formula  space group  case  experimental value  theory  mean atomic volume [A^3/atom]
orthorhombic Al1 Cu2 Ni1  Pmm2, no. 25  -  -  DFT-PBEsol  11.6
hexagonal Ag1 Cu6 Si1  P-6m2, no. 187  -  -  DFT (r2SCAN)  12.3
orthorhombic ordered Sn0.25Si0.25Ge0.5  Pmm2, no. 25  at 3 gigapascals  -  GFN1-xTB (tight binding)  24.6
rhombohedral Mg2 O6 Sn1 Ti1  R3, no. 146  -  -  DFT (r2SCAN)  10.8
trigonal Pb6 S5 Se1  P-3m1, no. 164  -  -  DFT (LDA)  24.9
tetragonal Au5 P1 Si1  P4/mmm, no. 123  -  -  PET-OMat-S (machine-learned potential)  18.1
InGa4AlNSb5  Cm  -  -  DFT (r2SCAN)  26.3
cubic Cu1 Ir1 Rh1 Si1  F-43m, no. 216  -  -  DFT (LDA)  12.3
Ta2ZnAl  Amm2  +3% biaxial strain in the (001) plane  -  DFT (r2SCAN)  16.8
Nb4MoWC2N4  Cm  -  -  TM  10.7
trigonal As3 Ga1 In3 N1  P3m1, no. 156  -  -  DFT (r2SCAN)  23.6
hexagonal As1 Au1 Ca1  P63mc, no. 186  -  -  PET-OMAD-S (machine-learned potential)  21.8
rhombohedral Hf2 Pt1 V3  R-3m, no. 166  under uniaxial strain of -1.5% in the [0001] direction  -  r2SCAN+D3(BJ)  15.9
orthorhombic Co2 La1 Mn2 P4 Y1  C222, no. 21  -  -  MACE-MPA-0 (machine-learned potential)  14.8
tetragonal Au2 Sr1 Te2  I4/mmm, no. 139  -  -  DFT (r2SCAN)  27.1
NaLaTiO4  P4/nmm  -  -  DFT (r2SCAN)  13.3
rhombohedral Pt1 Te1  R-3m, no. 166  under uniaxial strain of -1.2% in the [1-100] direction  unstrained Pt1 Te1 (R-3m): volume = 22.65 Å³/atom (diffraction)  r2SCAN+D3(BJ)  22.8
trigonal C1 N2 O2 Y2  P-3m1, no. 164  -  -  DFT (r2SCAN)  13.9
rhombohedral C4 Mo3 Ti4 Zr1  R3m, no. 160  -  -  PET-MAD-S 1.6 (machine-learned potential)  13.2
hexagonal Na1 P1 Rb2  P63/mmc, no. 194  -  -  AM05  33.9
tetragonal ordered Fe3Al0.5Ga0.5Si2  I4/mmm, no. 139  -  -  HSEsol  10.2
monoclinic La1 O4 Sr1  Cm, no. 8  (100)-plane biaxial strain: +1.5%  -  SOGGA  15.9
tetragonal ordered Hf0.5Zr0.5SnAs  P4mm, no. 99  -  -  LAK  22.5
tetragonal Mg1 Pt2 Sn1 Sr1  I-4m2, no. 119  -  -  GAM  23.7
Nb2Pd  Fmmm  -1% biaxial strain in the (100) plane  -  r2SCAN+rVV10  16.5
tetragonal Co2 Cu1 In1  P4/mmm, no. 123  -  -  hybrid DFT (HSE06)  14.2
LaCu2Sn3  P6/mmm  -  -  optB86b-vdW  22.6
tetragonal Cu2 S4 Sn1 Zn1  I-42m, no. 121  -  Cu2 S4 Sn1 Zn1 (I-4): volume = 20.02 Å³/atom (293 K, diffraction)  BEEF-vdW  20.9
orthorhombic Al2 Ga1 La1 Zn1  Imm2, no. 44  -  -  DFT-PBEsol  19.7
monoclinic ordered Cd0.2Mg0.6Zn0.2S0.4Te0.6  Cm, no. 8  -  -  DFT (LDA)  27.1
rhombohedral Se3 Ti2  R-3c, no. 167  -  -  DFT (r2SCAN)  20.7
tetragonal Rh2 Ru1 Ti3  P4/mmm, no. 123  -  -  DFT (LDA)  14.0